Computed values

InN4Sc2Y (Pmm2) by DFT-PBEsol -> electron band mass 0.25 m₀
rock-salt magnesium sulfide, at 10 GPa by PBEsol+D3(BJ)-ATM -> calculated minimum vertical band gap 4.801 eV
SeTe2V3 (P-6m2) by DFT-r2SCAN -> near-Fermi-level density of states (DOS, window half-width ≈ 0.2 eV) 0.720 states/eV per atom, near-EF spin polarization 47.11 %, highest spin moment of any atom 2.497 μ_B
HgZnTe2 (P3m1), +0.75% biaxial strain in the (0001) plane by DFT (LDA) -> strain-induced change in total energy 0.932 meV atom⁻¹, average in-plane normal stress (+ tensile, − compressive) 0.640 GPa
Ga4Te2SeS, sheet, +2% uniaxial strain along a shortest lattice vector, other dimensions held by DFT-PBE (remark: doubtful) -> ionization energy 5.56 eV
Ge2HfN8Si3 (Cm), uniaxial strain ε = +2.4% along [001] by DFT-PBEsol -> lattice parameter along the a axis 9.962 angstrom, b-axis lattice constant 5.774 angstrom, length of lattice vector c 5.927 angstrom, density 6.243 g/cm3, ⟨dNN⟩ 1.872 angstrom, min. Hf–1NN distance 2.065 angstrom
CrCs2F4O (Cmcm) by PBE+U -> mean atomic volume 21.7 Å3/atom
monoclinic indium monoselenide by DFT (LDA) -> mean atomic volume 24.7 Å3/atom
Ga2InP3 (C222) by PET-OMat-S+D3(BJ) (machine-learned potential) (remark: without LO-TO splitting) -> top zone-centre optical mode 373 cm⁻¹
Mg2O6TiZr (I4/m) by DFT-PBEsol -> electron band mass 0.35 m₀
ReVS4 (P-3m1) by DFT-r2SCAN -> near-Fermi-level density of states (DOS, window half-width ≈ 0.4 eV) 0.511 states/eV per atom, near-EF spin polarization -1.26 %, highest spin moment of any atom 0.726 μ_B
SC16 gallium arsenide, biaxially strained by +1.5% in the (111) plane by MACE-MPA-0+D3(BJ) (machine-learned potential) -> strain-induced change in total energy 3.387 meV atom⁻¹, average in-plane normal stress (+ tensile, − compressive) 1.674 GPa
PtSnY (F-43m) by SCAN -> near-Fermi-level density of states (DOS, window half-width ≈ 0.2 eV) 0.940 states/eV per atom, Fermi velocity averaged over the Fermi surface 3.464 10⁵ m/s
Cd2SeTe (P3m1) by PET-OMat-S (machine-learned potential) -> mean atomic volume 33.1 Å3/atom
BiNa2O6Ta (P4/mmm) by DFT-r2SCAN (remark: doubtful: it includes the strain energy of another functional's geometry) -> ΔHf -1.99 eV per atom
AuScCl4 (C2/m) by DFT-PBE (remark: doubtful: it includes the strain energy of another functional's geometry) -> ΔHf -1.39 eV per atom
C3GePb4 (P3m1) by rVV10 (remark: doubtful) -> length of lattice vector c 13.66 angstrom
AlGaIn2Sb4 (R3m), biaxially strained by +3% in the (0001) plane by DFT-PBEsol -> calculated VBM–CBM gap 0.00 eV
inverse perovskite Ca3OSn by DFT-r2SCAN -> lattice parameter along the a axis 4.827 angstrom, density 3.765 g/cm3, ⟨dNN⟩ 2.613 angstrom, min. Ca–1NN distance 2.413 angstrom, maximum first-shell Ca–neighbour separation r_max 2.413 angstrom [experiment: a = 4.83 Å (cubic antiperovskite)]
NbO6Pb2Sc (Pmm2), biaxially strained by -4.5% in the (010) plane by DFT-PBE -> reciprocal of the direction-averaged inverse hole effective mass 0.486 m₀, strain-induced change in total energy 33.86 meV atom⁻¹, average in-plane normal stress (+ tensile, − compressive) -9.268 GPa
F4FeIn2 (I4/mmm) by DFT-PBEsol -> near-Fermi-level density of states (DOS, window half-width ≈ 0.2 eV) 0.737 states/eV per atom, near-EF spin polarization -97.09 %, highest spin moment of any atom 3.380 μ_B
C2N2Nb3Zr (P-3m1), P-3m1 atomic arrangement with 12% mixed pairs by LAK -> near-Fermi-level density of states (DOS, window half-width ≈ 0.4 eV) 0.363 states/eV per atom
ordered Ta0.4Nb0.6N (Cm) by PET-MAD-S 1.6 (machine-learned potential) (remark: without LO-TO splitting) -> top zone-centre optical mode 711 cm⁻¹
Al2AsIn6P7 (P3m1) by r2SCAN+rVV10 -> electron band mass 0.11 m₀
Co3Fe7NiPd3 (P4mm), +3.6% biaxial (001) strain at constant perpendicular cell length by DFT-PBE (remark: doubtful: the average over energy may be far from the value at the Fermi level itself, and can even change the other way) -> near-Fermi-level density of states (DOS, window half-width ≈ 0.4 eV) 0.962 states/eV per atom, near-EF spin polarization -68.87 %
Ag17La2 (R-3m) by DFT-PBEsol -> ΔHf -0.09 eV per atom
Al2GaSb3 (I-4m2), uniaxial strain ε = +1% along [001] by DFT-PBE -> mean atomic volume 30.5 Å3/atom
O6Sr2TiZr (Amm2), initial space group Amm2 by DFT (LDA) (remark: doubtful) -> reciprocal of the direction-averaged inverse hole effective mass 1.394 m₀
perovskite potassium magnesium fluoride (Pm-3m) by DFT-PBEsol (remark: without LO-TO splitting) -> top zone-centre optical mode 469 cm⁻¹ [experiment: highest zone-centre phonon 498 cm⁻¹ (cubic perovskite, highest of three infrared-active f1u modes, infrared absorption)]
GeSiO4 (F-43m) by SCAN (remark: doubtful) -> reciprocal of the direction-averaged inverse hole effective mass 1.679 m₀
NaCl-type mercury sulfide by r2SCAN+D3(BJ) -> ΔHf -0.12 eV per atom [experiment: HgS (phase not stated): formation enthalpy -58.2 kJ/mol (298 K)]
MoS7SeW3 (P3m1), biaxially strained by +2% in the (0001) plane by GFN1-xTB (tight binding) (remark: doubtful: the gap is so narrow that the bands may be crossed or inverted) -> calculated minimum vertical band gap 0.451 eV